Simulation summary

When hexagonal ordered Si0.5Ge0.5 in P6_3/mmc is calculated with MACE-MPA-0 (machine-learned potential), the elastic Debye temperature is 276.6 K.
When hexagonal gallium(III) nitride in P6_3/mmc is calculated with PET-OMat-S (machine-learned potential), the elastic Debye temperature is 527.1 K. Measurements on GaN (P63mc) find a Debye temperature of 600 K (298 K).
When cubic ferrous selenide in Fm-3m is calculated with PET-OMat-S (machine-learned potential) (remark: not the ground state), the elastic Debye temperature is 154.9 K. Measurements on FeSe (P4/nmm) find a Debye temperature of 200 K (roughly, from the speeds of sound, on a single crystal).
We ran r2SCAN+D4+SOC on HLuO2 in Pmn21 and found that its elastic Debye temperature is 435.8 K.
When L10 CuAu is calculated with PBEsol, the elastic Debye temperature is 219.0 K.
When D022 TaAl3 in I4/mmm is calculated with LDA, the elastic Debye temperature is 534.2 K.
We ran revPBE+D3(BJ) on monoclinic ordered CsO3I0.5Br0.5 in Cm and found that its elastic Debye temperature is 196.1 K.
When bct Sn in I4/mmm is calculated with revPBE, the elastic Debye temperature is 134.7 K. In experiments on Sn (I41/amd), the Debye temperature is 200 K (calorimetric, limit T to 0 K).
When hexagonal niobium(IV) carbide in P6_3/mmc (in the unit cell of NbN) is calculated with PBEsol, the elastic Debye temperature is 671.8 K. As measured, unstrained NbC (NaCl type, Fm-3m) has a Debye temperature of 761 K (calorimetric).
When tetragonal NbZrBa2O6 in P4/mmm is calculated with PBE, the elastic Debye temperature is 508.8 K.
We ran PBE on face-centered cubic cobalt metal and found that its elastic Debye temperature is 496.6 K. Experiment gives it a Debye temperature of 410 K (cubic).
We ran PET-MAD-S 1.6 (machine-learned potential) on monoclinic Al2Ga3InN6 in Cm and found that its elastic Debye temperature is 634.2 K.